Simulation summary

* MgPtZn [Imma]: DFT (PBEsol) mean atomic volume 16 Å³ per atom
* YPd6Sn [Fm-3m]: r2SCAN meta-GGA mean atomic volume 17 Å³ per atom
* La2Tm3Ru2 [P-1]: DFT (PBEsol) mean atomic volume 25 Å³ per atom
* Zr2AgH3 [P4/mmm]: r2SCAN meta-GGA mean atomic volume 12 Å³ per atom
* Be4ON2 [R3m]: r2SCAN+rVV10 mean atomic volume 7 Å³ per atom
* Ba2SnS4 [P2_1/c]: r2SCAN meta-GGA mean atomic volume 29 Å³ per atom; vs expt.: Ba2SnS4 (Pna21): volume 29.54 Å³/atom (diffraction)
* Mg10Hg2B18O39 [P3m1]: r2SCAN meta-GGA mean atomic volume 9 Å³ per atom
* Ti4SiSb2 [I4/mcm]: r2SCAN meta-GGA mean atomic volume 19 Å³ per atom
* Li3NbS4 [I-43m]: r2SCAN+rVV10 mean atomic volume 17 Å³ per atom
* GeSb4Te4 [P-3m1]: r2SCAN+rVV10 mean atomic volume 31 Å³ per atom
* Li2AgI3 [Cmc2_1]: r2SCAN+rVV10 mean atomic volume 33 Å³ per atom
* BaSrSn2Se3S [P21]: r2SCAN meta-GGA mean atomic volume 32 Å³ per atom
* CsHf2GeTe2 [P6_3/mmc]: r2SCAN+rVV10 mean atomic volume 28 Å³ per atom
* Mg9PdSi10P20 [P1]: r2SCAN meta-GGA mean atomic volume 21 Å³ per atom
* Al2Hf12Ge26O74(AsO6)(AsO4) [P1]: r2SCAN meta-GGA mean atomic volume 14 Å³ per atom
* CaYSc4O8 [Pmn2_1]: r2SCAN meta-GGA mean atomic volume 12 Å³ per atom
* Cu16Zn7SnGe8S32 [P-4]: r2SCANh mean atomic volume 19 Å³ per atom
* BaCu2O(AsO4) [P212121]: r2SCAN meta-GGA mean atomic volume 14 Å³ per atom
* Ba4Tb8Rh14Ir9 [P2/m]: r2SCAN meta-GGA mean atomic volume 19 Å³ per atom
* beta-Mg3As2: r2SCAN+rVV10 mean atomic volume 21 Å³ per atom; vs expt.: Mg3As2 (Pn-3m): volume 22.70 Å³/atom (diffraction)
* CaIrAs [Pnma]: r2SCAN meta-GGA mean atomic volume 19 Å³ per atom
* ZnPdF6 [R-3]: r2SCAN+rVV10 mean atomic volume 12 Å³ per atom; vs expt.: volume 12.10 Å³/atom (diffraction)
* Mg3W2O10 [P-1]: r2SCAN+U mean atomic volume 11 Å³ per atom
* Hf5TaC4 [C2/m]: r2SCAN meta-GGA mean atomic volume 14 Å³ per atom